Formula	Space group	System	Method	Remark	Result	experiment
tin dioxide	P3₁21	-	PBE	-	volume 17 A^3/atom	SnO2 (P42/mnm): volume 11.91 Å³/atom (diffraction)
Cd2Hg2SeSTe2	Pmm2	-2.25% biaxial strain in the (010) plane	PBEsol	-	volume 30 A^3/atom	-
LaTaCoAu	Amm2	-	MACE-MPA-0 (machine-learned potential)	-	bulk modulus K 86 GPa	-
LiBiZr₂S₆	Pmm2	-	MACE-MPA-0+D3(BJ) (machine-learned potential)	-	lowest zone-center optical phonon frequency (negative if imaginary) -33.37 1/cm	-
tetragonal barium titanate	-	-0.5% biaxial strain in the (100) plane	WC	-	strain energy 0.540 meV per atom; average in-plane stress (σ_xx + σ_yy)/2 (tensile > 0) -1.380 GPa	-
Zr₃Al₃C₅	P6₃/mmc	+2% biaxial strain in the (0001) plane, other dimensions held	r²SCAN	-	mean nearest-neighbor separation 2.171 Å; shortest bond length from Zr to its first coordination sphere 2.332 Å; distance from Zr to its farthest first-shell neighbor 2.528 Å	-
ZrNbCN	P4/mmm	-	rev-vdW-DF2	-	volume 12 A^3/atom	-
tungsten trioxide	P4/nmm	-0.8% biaxial strain in the (001) plane	PET-MAD-S 1.6 (machine-learned potential)	without LO-TO splitting	highest optical phonon frequency at Γ 1058 1/cm	-